DFT results

| formula | symmetry | functional | computed energy gap [eV] | experiment |
|---|---|---|---|---|
| Y₂Te₃ | Fddd, #70 | DFT-HSE06 | 1.17 | - |
| pyroxene-type BiGaO₃ | - | HSE06 with spin-orbit coupling | 2.90 | - |
| ordered Hf₀.₇₅Zr₀.₂₅O₂ | P1, #1 | DFT-r2SCAN | 4.42 | - |
| BaSn₂P₂ | R3̄m, #166 | DFT-r2SCAN | 0.11 | - |
| NaMn₂Cl₆ | C2/m, #12 | DFT-HSE06 | 0.58 | - |
| monoclinic SrNb₂O₆ | - | DFT-HSE06 | 4.61 | band gap 4.18 eV (powder, UV-vis diffuse reflectance absorption edge) |
| Heusler ScPd₂Al | - | DFT-r2SCAN | 0.00 | - |
| Cd₃O₂S | Cc, #9 | DFT-HSE06 | 1.14 | - |
| Bi3SbTe6 | R-3m | HSE06+D3 | 0.46 | - |
| Ba₂ThS₄ | Pbam, #55 | DFT-HSE06 | 3.38 | - |
| PbTi₂O₆ | Pbcn, #60 | DFT-HSE06 | 3.43 | - |
| defect chalcopyrite HgGa2Te4 | I-4 | DFT-HSE06 | 1.47 | - |
| Li₃ZnF₆ | R3, #146 | vdW-DF-cx | 0.00 | - |
| Rb₂PbO₃ | Cmc2₁, #36 | DFT-HSE06 | 2.80 | - |
| TiMo(PO4)3 | R3c | DFT-HSE06 | 1.55 | - |
| MgGaO(BO3) | Pnma | r2SCAN+rVV10 | 4.13 | - |